DFT results

- Rh, (111) film, about 11 Å thick: DFT (PBEsol) lattice constant a 2.680 Å, mean distance to the nearest neighbour 2.644 Å, height between the outermost atoms 8.623 Å
- Sc4AlN5 in C2/m, (100) surface, 13.5 Å film: PET-OMat-S (machine-learned potential) surface energy 3.05 J/m2
- trigonal In₄TeSe₂S in P3m1, neutral point defect V_{Se} (site 1 of 2), 32-atom cell, from the pure elements: PBE+D3(BJ) formation energy 2.45 eV
- YPO4, (100) film, about 10 Å thick: PBE0@PBE ionization potential 8.98 eV
- monoclinic Te₂GeO₆(010) slab in P2₁/c, 10.3 Å film: HSE06@PBE electron affinity 3.91 eV
- cubic LiRh₂As in Fm-3m: DFT (PBEsol) density of states within about 0.4 eV of the Fermi level 0.544 states/eV per atom
- rhombohedral Ti₈C₅ in R-3m: DFT (PBEsol) volume 12.1 Å³/atom
- Hf2GaSb3 in P-4m2, Ge substituting for Ga, 1 in 4: DFT (PBEsol) density of states within about 0.4 eV of the Fermi level 0.356 states/eV per atom
- orthorhombic TiNbO₄(100) slab in Cmmm, 9.9 Å film: DFT (PBE) work function 4.93 eV
- monoclinic PtPdSi₂ in P2₁/m: PET-MAD-S 1.6 (machine-learned potential) formation energy -0.61 eV/atom
- trigonal Zn₄S₃Se(11-20) slab in P3m1, 5.7 Å film: DFT (PBEsol) electron affinity 3.51 eV
- Ti₃O₅ (trititanium pentaoxide), (001) surface slab, about 10 Å thick, with Hf for the outermost Ti: DFT (PBEsol) calculated band gap 0.00 eV
- rhombohedral Cd₅SeTe₄(010) slab in R3m, 4.5 Å film: DFT-LDA ionization potential 5.61 eV
- tetragonal tungsten silicide(101) slab in I4/mmm, 9.0 Å film: DFT (PBE) work function 5.01 eV [measured: WSi2 (I4/mmm): work function = 4.7 eV (approximate mid-value of reported values)]
- PbSi4CGe4 in Imm2, Sb substituting for Ge (site 1 of 4), 12.5% Sb: r2SCAN meta-GGA lattice constant a 3.652 Å, lattice constant b 3.930 Å, lattice constant c 30.20 Å, mean distance from the doped site to its 2 nearest neighbours 2.582 Å, change in volume per atom 4.889 %
- gamma-lithium metaborate: DFT (PBE) calculated widest gap near the Fermi level 7.781 eV, calculated gap between filled and empty levels 7.781 eV [measured: LiBO2 (P21/c): optical gap = 7.56 eV (vacuum-UV transmission cutoff)]